Calculated properties

orthorhombic Pb₄SSe₂Te [Pmm2], at 1.5 GPa by TPSS → theoretical band gap 0.00 eV
monoclinic ScLaSi₂O₇ [C2] by PBE0 → theoretical band gap 7.43 eV
monoclinic Pb₂SSe [P2₁/m], -1.2% uniaxial strain along [001] by GGA-PBE → theoretical band gap 0.37 eV; vs experimental value: unstrained PbS0.5Se0.5 (alloy, Fm-3m): band gap 0.33 eV (300 K)
orthorhombic Sn₂PbBaO₆ [Amm2], -0.8% biaxial strain in the (001) plane by HSE06@PBE → theoretical band gap 2.38 eV
cubic CdLi [Pm3̄m], at 1 GPa by GGA-PBEsol → theoretical band gap 0.00 eV
beta-Ni₃Sb by GGA-PBE → theoretical band gap 0.00 eV
Pb2BiTaO6 [R-3], +2% uniaxial strain along [11-20], other dimensions held by HSE06@PBE → theoretical band gap 2.90 eV
hexagonal Ga₂InN₃ [P6₃mc], +2% uniaxial strain along [11-20] by HSE06@PBE → theoretical band gap 1.58 eV
monoclinic LiSbSe₂ [Cm] by B3LYP → theoretical band gap 0.74 eV
ScGe2SbS5, sheet, -2% uniaxial strain along a shortest lattice vector by r²SCAN → theoretical band gap 1.00 eV
GaAlAsSb [Pmm2] by HSE06@PBE (remark: doubtful: the step to a band edge, which was taken from another method's bands, may not hold here) → theoretical band gap 0.62 eV
trigonal CuAu₂Ge₃ [P3̄m1] by GGA-PBE → theoretical band gap 0.00 eV